At the GGA-PBEsol level, NbMoN2 (space group P-6m2, no. 187) (+2% (0001) biaxial strain, out-of-plane dimension fixed) shows a D(E) averaged from about 0.2 eV below to about 0.2 eV above EF of 0.460 states/eV per atom, an average vF of 3.884 10⁵ m/s, an E_strain of 20.11 meV/atom and a ⟨σ∥⟩ (tension positive) of 15.43 GPa.

According to GGA-PBE, FePt2Ni (space group P4/mmm, no. 123) ([001] axis strained uniaxially by +2.4%) has a mean transverse normal strain of -0.727 %.

According to GGA-PBE, TiSi (space group Cmmm, no. 65) ([001] axis strained uniaxially by -1.6%) has a computed electronic band gap of 0.00 eV. In the lab, unstrained TiSi (Pnma) shows a band gap of 0 eV (metallic, no gap).

According to GGA-PBE, Pd6GeSi2 (space group P-6, no. 174) (remark: doubtful: the k-mesh, or the interpolation on it, may be too coarse) has a D(E) averaged from about 0.2 eV below to about 0.2 eV above EF of 0.221 states/eV per atom.

At the MACE-MPA-0 (machine-learned potential) level, Cs2LiScCl6 (space group R-3m, no. 166) shows a formation energy from the elements of -2.19 eV atom⁻¹.

According to GLLB-SC, an ultrathin sheet of InGe2SbS5 has a computed electronic band gap of 1.42 eV.

According to LAK, orthorhombic NiGe (space group Pnma) has a D(E) averaged from about 0.2 eV below to about 0.2 eV above EF of 0.251 states/eV per atom.

According to GGA-PBE, CsRbHfF6 (space group P3m1, no. 156) ([11-20] axis strained uniaxially by +3%) has a volume of 20.1 Å3/atom.

At the MS2 level, ScVNb2O8 (space group C222, no. 21) shows a D(E) averaged from about 0.4 eV below to about 0.4 eV above EF of 0.196 states/eV per atom, a spin polarization P close to the Fermi level of 85.26 % and a max. atomic spin moment ms of 1.734 Bohr magnetons.

According to HSE06@PBE, BaSrZrSnO6 (space group F-43m) has a computed smallest direct gap of 6.120 eV.

According to PBE+D3(BJ), ordered In0.5Ga0.5S0.25Se0.75 (space group P3m1, no. 156) (remark: without LO-TO splitting) has a top zone-centre optical mode of 302 cm⁻¹.

At the LDA level, ordered Zr0.5Ti0.5O2 (space group I-4m2, no. 119) (ε_biax = +1% in the (001) plane) shows a computed electronic band gap of 2.13 eV. When unstrained Zr0.5Ti0.5O2 (alloy, Pbcn) is measured, the band gap is 3.65 eV (diffuse reflectance at room temperature).

According to MACE-MPA-0+D3(BJ) (machine-learned potential), Al2PAs (space group R3m) (on the lattice of Ga2PAs) has a Voigt–Reuss–Hill shear modulus of 38.50 GPa, a VRH Young's modulus of 101.6 GPa, an elastic modulus C11 of 154.3 GPa, an elastic modulus C12 of 67.03 GPa, an elastic modulus C13 of 58.61 GPa and an elastic modulus C33 of 165.4 GPa.

At the GGA-PBE level, TiMoAl2 (space group Pmmm, no. 47) (P = 3 GPa) shows a D(E) averaged from about 0.2 eV below to about 0.2 eV above EF of 0.564 states/eV per atom.

At the GGA-PBE level, BaGeSi (space group R3m, no. 160) shows a formation energy from the elements of -0.32 eV atom⁻¹.

According to HSE, SrCeO3 (space group P3m1) has a computed electronic band gap of 3.48 eV.

At the GW (G₀W₀@PBE) level, PbF2 (space group Fm-3m) shows a computed smallest direct gap of 6.660 eV. In experiments on it, the band gap is 5.0 eV (CaF2 type, approximate).

At the SevenNet-l3i5 (machine-learned potential) level, Sc5InN6 (space group Cmmm, no. 65) (ε_biax = +2% in the (100) plane) shows an E_strain of 10.38 meV/atom and a ⟨σ∥⟩ (tension positive) of 6.723 GPa.

According to GGA-PBEsol, Fe3Co2Pt (space group Cmmm) has a D(E) averaged from about 0.2 eV below to about 0.2 eV above EF of 1.016 states/eV per atom, a spin polarization P close to the Fermi level of -72.02 % and a max. atomic spin moment ms of 2.834 Bohr magnetons.

At the r²SCAN level, Sn2Si4CGe5 (space group P3m1) shows a volume of 21.7 Å3/atom.

At the revTPSS level, Ti2NiSi (space group I-4m2) (on the lattice of Mn2NiSi) shows a D(E) averaged from about 0.2 eV below to about 0.2 eV above EF of 0.679 states/eV per atom, an average vF of 2.357 10⁵ m/s and a max. atomic spin moment ms of 0.000 Bohr magnetons.

At the GGA-PBEsol level, ScBi2GaO6 (space group R-3, no. 148) shows an elastic-constant Debye temperature TD of 402.1 K.

At the rSCAN level, HfSnO4 (space group Cmmm, no. 65) shows a computed electronic band gap of 3.04 eV.

According to PBE+D3(BJ), AlB2As3 (space group P-3m1, no. 164) (P = 4.5 GPa) (remark: doubtful: the k-mesh, or the interpolation on it, may be too coarse) has a (V − V0)/V0 of -7.257 %.

At the GLLB-SC level, TiSn2S5Se (space group P3m1) (+1.5% uniaxial strain along [0001]) shows a computed smallest direct gap of 0.764 eV.

According to optB88-vdW, Pd3As2Se2 (space group C2/m, no. 12) (under +1.8% shear between [010] and [001]) has a computed electronic band gap of 0.00 eV.

According to GGA-PBEsol, CsFe2SiAs (space group I4mm, no. 107) (ε_biax = +1% in the (001) plane) has a unit-cell parameter a of 3.705 Å, a lattice constant c of 15.28 Å, a crystal density of 5.505 g/cc, an average distance from each atom to its closest neighbor of 2.541 Å, a minimum first-shell distance around Cs of 3.563 Å and a first-shell Cs bond distance (max.) of 3.705 Å.

According to GW (G₀W₀@PBE), orthorhombic SiS2 has a computed smallest direct gap of 4.859 eV.

At the SevenNet-0 (machine-learned potential) level, CdSnO3 (space group R3c) shows a formation energy from the elements of -1.45 eV atom⁻¹.

According to LDA, Mn3Ni3SbP2 (space group P-6, no. 174) (at the lattice parameters of Mn3Ni3AsP2) has a net spin moment of 0.78 μ_B/atom.

At the LDA level, Pd2Te2SeS (space group P3m1) (P3m1 order with 38% unlike pairs) shows a computed electronic band gap of 0.00 eV.

At the rigid-ion Morse (force field) level, low quartz (SiO2) (ε_biax = +1.2% in the (10-10) plane) shows an E_strain of 1.120 meV/atom and a ⟨σ∥⟩ (tension positive) of 1.152 GPa.